Task: estimate the r2SCAN+rVV10 result for Sc₁₁Co₄In₉ (space group Cmmm, orthorhombic).
Answer: net magnetization 0.00 μB/atom

Task: estimate the r2SCAN+rVV10 result for ErTl₇ (space group P4/mmm, tetragonal) (no spin).
Answer: formation energy -0.12 eV per atom

Q: What does DFT (r2SCAN) give for Y₂Ga₃Al₃(BO₃)₈ (space group P1, triclinic)?
A: The bulk modulus is 201 GPa.

Q: What does DFT (r2SCAN) give for SmHO (space group F4̄3m, cubic)?
A: The formation energy is -2.42 eV per atom.

Q: What does DFT (PBEsol) give for the (001) surface of YSc2Mg2 (space group Cmcm) (remark: perhaps lowered by a distortion)?
A: The E_surf is 1.09 J m⁻².

Task: estimate the r2SCAN, against HSE06's band edges result for In incorporated on the Si sublattice (In_{Si}) in CdZnSi₂P₄ (space group I4̄, tetragonal).
Answer: acceptor energy level EA measured from the top of the valence band 0.23 eV, deepest defect transition level, from the nearer of the VBM and CBM 0.23 eV, peak emission energy Eem of the defect 1.82 eV and classical energy barrier to non-radiative capture at the defect 9.53 eV

In experiments on NbAs (I41md), the bulk modulus is 179.6 GPa (tetragonal, powder, 300 K, high-pressure XRD).
Task: estimate the DFT (PBEsol) result for niobium arsenide (space group I4₁md, tetragonal).
Answer: bulk modulus 178 GPa

Q: What does r2SCAN+rVV10 give for Sr₂ZnAsP (space group Pmmn, orthorhombic)?
A: The volumetric mass density is 4.46 g/cm3, the formation energy with respect to competing phases is 15 meV per atom and the E_coh per atom is 3.56 eV per atom.